First-principles data

compound; space group; functional; result; measured
AlB2-type terbium diboride; -; RPBE; volume 12.6 Å³/atom; volume 12.20 Å³/atom (diffraction)
delta-AuSn; P63/mmc; r2SCAN+D4; "lattice constant a 4.336 Å; lattice constant c 5.584 Å"; a = 4.323, c = 5.523 Å (NiAs (B8) type, powder, X-ray diffraction)
C40 niobium disilicide; P6222; HSEsol; volume 14.2 Å³/atom; volume 14.60 Å³/atom (diffraction)
chalcopyrite cadmium germanium phosphide; I-42d; SCAN; formation energy -0.15 eV/atom; formation enthalpy -97.2 kJ/mol